Calculated properties

At the HISS level, Sc3RhCo2Ge3 [Amm2] shows a calculated VBM–CBM gap of 0.00 eV. According to HSE, the (001) surface of Mg2Au3Ag4 [C2/m] (8.1 Å film) has a calculated VBM–CBM gap of 0.00 eV. According to MS-PBEl, Ti3Ir2CoGa2Al [Amm2] has a calculated VBM–CBM gap of 0.00 eV. As measured, TaZn2N3 (alloy, P63mc) has a band gap of 2.4 eV (film, UV-Vis absorption). According to HSE, the (100) surface plane of orthorhombic TaZn2N3 [Cmc21] (d_slab = 9.7 Å) has a calculated VBM–CBM gap of 3.48 eV. According to GGA-PBEsol, the (001) surface plane of monoclinic MoWNb [C2/m] (d_slab = 9.0 Å) has a calculated VBM–CBM gap of 0.00 eV. According to optPBE-vdW, the (010) surface plane of orthorhombic ScSbTe [Pnma] (d_slab = 8.1 Å) has a calculated VBM–CBM gap of 0.00 eV. According to HISS, orthorhombic Ga3In2P4As [Imm2] has a calculated VBM–CBM gap of 2.16 eV. At the HSE level, the (100) surface plane of tetragonal AlGa3Ca [I4mm] (d_slab = 10.8 Å) shows a calculated VBM–CBM gap of 0.00 eV. At the BEEF-vdW level, cubic Co2FeGe [Fm-3m] shows a calculated VBM–CBM gap of 0.00 eV. According to r2SCAN+D3(BJ), the (001) surface plane of tetragonal UNa4O5 [I4/m] (d_slab = 9.2 Å) has a calculated VBM–CBM gap of 2.30 eV. At the r2SCAN+SOC level, L12 Ir3Ta shows a calculated VBM–CBM gap of 0.00 eV. According to PBEsol+DMFT, the (101) surface plane of tetragonal NiZr4P [P4/mcc] (d_slab = 6.1 Å) has a calculated VBM–CBM gap of 0.00 eV. According to HSE06+D3, ZrSn2S5Se [Cm] has a calculated VBM–CBM gap of 1.30 eV. At the BEEF-vdW level, the (11-20) surface plane of rhombohedral TiWNb2C4 [R3m] (d_slab = 7.7 Å) shows a calculated VBM–CBM gap of 0.00 eV. At the vdW-DF2 level, the (100) surface plane of tetragonal PdNb2Si2 [P4/mbm] (d_slab = 19.1 Å) shows a calculated VBM–CBM gap of 0.00 eV. At the HISS+SOC level, a (110) film of Sr2CaMg3 (about 9 Å thick (on the ordered crystal's own axes), with Na for the outermost Ca) shows a calculated VBM–CBM gap of 0.00 eV. In the lab, TlAsS2 (lorandite, P21/c) shows a band gap of 2.25 eV (single crystal, polarized optical spectroscopy). According to rev-vdW-DF2, triclinic TlAsS2 [P-1] has a calculated VBM–CBM gap of 0.94 eV. At the GGA-PBEsol level, a thin (10-10)-oriented layer of GaAu (about 10 Å thick, with lead in place of the outermost gallium) shows a calculated VBM–CBM gap of 0.00 eV. At the HSE level, rhombohedral KRb4H5 [R-3m] shows a calculated VBM–CBM gap of 3.98 eV. According to HSE12s, RbHgBr3 [C2/m] has a calculated VBM–CBM gap of 3.54 eV. According to HSE, tetragonal Co2Cr2VTa3 [I4mm] has a calculated VBM–CBM gap of 0.00 eV. According to HSE, the (001) surface plane of tetragonal CrBr2 (chromium dibromide) [P42/mnm] (d_slab = 5.6 Å) has a calculated VBM–CBM gap of 1.47 eV. According to GGA-PBEsol, a thin (10-10)-oriented layer of Ga6YCa2 (thickness ≈ 13 Å, indexed as {11-20} in the underlying hexagonal cell, Sr substituted for the outermost Ca) has a calculated VBM–CBM gap of 0.00 eV. According to HSE06+D3(BJ), tetragonal SnTeS [P42mc] has a calculated VBM–CBM gap of 0.00 eV. According to HSE, Al2Ga2STe5 [P1] has a calculated VBM–CBM gap of 0.76 eV. According to HISS, cubic BiZnCu [F-43m] has a calculated VBM–CBM gap of 0.00 eV. At the HSE level, the (001) surface plane of orthorhombic NiPt6Mn2 [Fmmm] (d_slab = 17.4 Å) (remark: not the ground state) shows a calculated VBM–CBM gap of 0.00 eV. According to HSE, orthorhombic Cd2Re3Mn3Ge4 [Cmmm] has a calculated VBM–CBM gap of 0.00 eV. Experimentally, UBi2 (P4/nmm) has a band gap of 0 eV (a metal, no gap). At the HSE level, tetragonal UBi2 (uranium dibismuthide) [P4/nmm] (remark: not the ground state) shows a calculated VBM–CBM gap of 0.00 eV. At the HSEsol level, La2Lu2Te2SeS [P2/m] shows a calculated VBM–CBM gap of 0.00 eV. According to HSE12+SOC, the (110) surface of RbAlS2 [Ama2] (13.1 Å film) has a calculated VBM–CBM gap of 4.01 eV. At the HSE12 level, the (11-20) surface of CdZn2STe2 [P3m1] (4.2 Å film) shows a calculated VBM–CBM gap of 3.43 eV.